First-principles data

crystal	space group	case	theory	remark	mean electron mass [m_e]	lab value
monoclinic AuSb₃O₆	No. 10	-	WC	doubtful: the gap is so narrow that the bands may be inverted	0.94	-
C18H10Cl2	P-1	at 4 GPa	r2SCAN+D3(BJ)	doubtful: two programs disagree under rVV10	4.16	-
C4H8N2O4	C2/m	-	GLLB-SC	doubtful	2.26	-
K2PdHg2Cl8	C2/m	-	SCAN+rVV10	doubtful	1.62	-
orthorhombic TiZrO₄	No. 47	-2.4% uniaxial deformation along [010]	DFT (LDA)	doubtful	0.90	-
monoclinic benzene (C6H6)	P21/c	-	rVV10	-	1.41	-
C6H4BBrO2	C2/c	-	TASK	-	2.71	-
tetragonal SrSnO3	I4/mcm	+1.5% biaxial strain in the (001) plane	DFT-HSE06	-	0.28	-
tetragonal HgLiNaTe₂	No. 119	-	MS0	-	0.07	-
monoclinic C₂₂F₁₄	No. 14	under biaxial strain of -3% in the (010) plane, other dimensions fixed	r2SCAN+D3(BJ)	-	1.65	-
orthorhombic C₁₃H₁₆Ru	No. 19	pressurized to 4 GPa	HLE17	-	4.87	-
trigonal PtCoF₆	No. 163	-	DFT-PBEsol	doubtful: the gap is so narrow that the bands may be inverted	2.17	-
monoclinic In₆S₇	No. 11	-1.5% (001) biaxial strain	DFT-PBEsol	doubtful: the gap is so narrow that the bands may be inverted	0.52	-
trigonal SnLaSbO₆	No. 162	-	LAK	-	0.55	-
triclinic FeCuBr₂I₂	No. 1	-2% (010) biaxial strain	DFT-PBEsol	-	3.40	-
orthorhombic Y₂S₃	No. 70	-1% (001) biaxial strain	DFT-PBEsol	-	0.42	-
orthorhombic AlSc₃YN₅	No. 44	-	DFT-r2SCAN	doubtful	0.30	-
rhombohedral GeBr₃	No. 148	-	mTASK	doubtful	4.80	-
C26H8F4N4S2	P21/c	at 0.5 GPa	DFT-r2SCAN	doubtful	2.00	-
trigonal GaInAg₂O₄	No. 164	-	WC	-	0.29	-
BaAsTe2F	C2/m	-	r2SCAN+D3(BJ)	doubtful: the gap is so narrow that the bands may be inverted	0.08	-
monoclinic In₂Te₂ClBr	No. 8	-	rVV10	-	0.28	-
trigonal GaAgP₂Se₆	No. 163	+0.5% (0001) biaxial strain	rev-vdW-DF2	-	0.16	-
MgGa2S4	R3m	-	DFT-PBEsol	-	0.11	-
rhombohedral AlBiF₆	No. 148	-	TASK	-	1.24	-
monoclinic Si	No. 12	under biaxial strain of +3.6% in the (010) plane, other dimensions fixed	DFT-r2SCAN	-	0.28	unstrained Si (Fd-3m): electron mass = 0.26 mₑ (a conductivity mass)
trigonal Mo₂W₂SSe₇	No. 156	-	GLLB-SC	-	0.65	-
monoclinic Sc₄S₃Te₃	No. 8	-	rev-vdW-DF2	doubtful: the gap is so narrow that the bands may be inverted	0.54	-
Ba4PBiO	I4mm	-	DFT-PBEsol	-	0.17	-
triclinic C₉H₈ClNO₃	No. 2	pressurized to 6 GPa	HSE06+D3	-	2.07	-
tetragonal Al₄InAs₄Sb	No. 119	+1.6% (001) biaxial strain	TASK	-	0.19	-
monoclinic TaI₃Br	No. 12	-	r2SCAN+D3(BJ)	-	1.39	-